DFT results

r2SCAN+rVV10 run on C28H28CuN14 [P-1] finished: magnetic moment = 0.01 μB per atom
r²SCAN run on Ni6IrZn2 [C2/m] finished: magnetic moment = 0.00 μB per atom
r2SCAN+U run on CoTcO5 [C2/c] finished: magnetic moment = 0.00 μB per atom
r2SCAN+U run on MnBO3 [R-3] finished: magnetic moment = 0.80 μB per atom
r²SCAN run on Ca2LuRuO6 [C2/m] finished: magnetic moment = 0.00 μB per atom
r2SCAN+rVV10 run on WSe6AtCl6 [P-1] finished: magnetic moment = 0.00 μB per atom
r²SCAN run on Li2CaNpSe4 [P2/m] finished: magnetic moment = 0.00 μB per atom
r²SCAN run on Na2Rh2US6 [C2/m] finished: magnetic moment = 0.00 μB per atom
r²SCAN run on Li2EuHfF8 [I-4] finished: magnetic moment = 0.58 μB per atom
r2SCAN+U run on NiScO(BO3) [Pmc21] finished: magnetic moment = 0.00 μB per atom
r2SCAN+rVV10 run on BaIr [P6_3/mmc] finished: magnetic moment = 0.43 μB per atom
r2SCAN+U run on Ba3Cr2NpO9 [P-3m1] finished: magnetic moment = 0.00 μB per atom
r2SCAN+U run on BaLa3Mn4O12 [Im-3m] finished: magnetic moment = 0.75 μB per atom
r²SCAN run on FeAl3 [Cmcm] finished: magnetic moment = 0.00 μB per atom
r2SCAN+U run on Li3TiV2O6 [P-1] finished: magnetic moment = 0.00 μB per atom
r²SCAN run on AgPdIrO6 [P-31c] finished: magnetic moment = 0.22 μB per atom
r²SCAN run on FePt [Cm] finished: magnetic moment = 1.76 μB per atom; vs experimental value: FePt (P4/mmm): net moment = 1.7 μB/atom
r²SCAN run on AgCu(SO4)2 [C2/m] finished: magnetic moment = 0.00 μB per atom
r2SCAN+rVV10 run on Ca6RhSb2 [P-62m] finished: magnetic moment = 0.19 μB per atom
r²SCAN run on WMn3Pt12 [P4/mmm] finished: magnetic moment = 0.91 μB per atom
r2SCAN+U+rVV10 run on K2LiCrBr6 [P-3m1] finished: magnetic moment = 0.00 μB per atom
r2SCAN+U run on Li2Mn3Cl8 [Cmce] finished: magnetic moment = 0.00 μB per atom
r²SCAN run on Ag3Cd2GeO6 [C2/m] finished: magnetic moment = 0.00 μB per atom
r²SCAN run on Mg2Co3Ga [R-3m] finished: magnetic moment = 0.71 μB per atom